Simulation summary

## NdInOSe2 (space group P4/nmm), at 1.5 GPa
HSE06 hybrid DFT results
net moment: 0.60 μB/atom

## zirconium tungsten cobalt silicide (ZrWCoSi2) (space group #119), -3% biaxial strain in the (110) plane
r2SCAN meta-GGA results
net moment: 0.38 μB/atom

## Cs2V2Br5Cl (space group Amm2)
BLYP+U results
remark: not the ground state
net moment: 0.60 μB/atom

## B2 C1 Gd1 Ni2 (space group #139)
HSE06 hybrid DFT results
net moment: 1.27 μB/atom
observed: saturation moment per atom 1.2 μB (single crystal, in a saturating field, 1.5 K, extraction magnetometry)

## MnFeTe2 (space group P-4m2)
rVV10+SOC results
net moment: 0.94 μB/atom

## vanadium selenide (VSe) (space group #194), -0.8% biaxial strain in the (0001) plane
r2SCAN meta-GGA results
remark: not the ground state
net moment: 1.50 μB/atom

## strontium chromium carbide (SrCr2C2) (space group #139), -0.5% biaxial strain in the (001) plane
r2SCAN meta-GGA results
net moment: 0.78 μB/atom

## silver manganese indium selenide (AgMnInSe3) (space group #1)
MVS results
net moment: 0.00 μB/atom

## FeAu5 (space group Cmmm), on the lattice of PdAu5
r2SCAN meta-GGA results
net moment: 0.56 μB/atom

## S1 Se1 V1 (space group #156)
DFT-LDA results
net moment: 0.20 μB/atom

## manganese phosphide (Mn2P) (space group #129)
optB88-vdW+SOC results
remark: not the ground state
net moment: 1.52 μB/atom

## intermetallic TaIrCoAl (space group #160), -3% biaxial strain in the (110) plane
r²SCAN+rVV10 results
net moment: 0.00 μB/atom

## S4 Se2 V3 (space group #156), on the lattice of Sn3S4Se2
LAK results
net moment: 0.36 μB/atom

## intermetallic Ni3Co (space group #221), on the lattice of Ni3Sn
HSE06 hybrid DFT results
remark: doubtful: the run may have ended in a false, metastable or unconverged electronic or spin state
net moment: 1.19 μB/atom
observed: unstrained Ni3Co (alloy, Fm-3m): saturation moment per atom 0.9625 μB (magnetic induction)

## tetragonal MoO2, +3.6% shear strain between [110] and [001]
DFT (PBEsol) results
net moment: 0.62 μB/atom

## manganese hafnium fluoride (MnHfF6) (space group #2)
HISS results
remark: doubtful
net moment: 0.00 μB/atom

## intermetallic Mn3Pt (space group #194), on the lattice of Mn3Pb
DFT-LDA results
net moment: 3.10 μB/atom

## intermetallic NiAu2In (space group #123), on the lattice of PdAu2In
r2SCAN meta-GGA results
net moment: 0.08 μB/atom

## cobalt chromium selenide (Co2CrSe4) (space group #111)
HSE06 hybrid DFT results
remark: doubtful
net moment: 0.57 μB/atom

## tantalum manganese sulfide (TaMn2S6) (space group #12)
HSE12 results
net moment: 0.73 μB/atom

## CrC (space group Fm-3m)
DFT-LDA results
net moment: 0.00 μB/atom

## intermetallic Ti2CuPd5 (space group #139)
DFT-LDA results
net moment: 0.11 μB/atom

## francium ruthenium fluoride (FrRuF6) (space group #148)
SCAN+rVV10 results
remark: doubtful
net moment: 0.38 μB/atom

## Fe6GaGe (space group P4/mmm)
HSE06 hybrid DFT results
remark: doubtful: it relaxed to a cell whose proportions differ from the given one's by over 8%
net moment: 2.23 μB/atom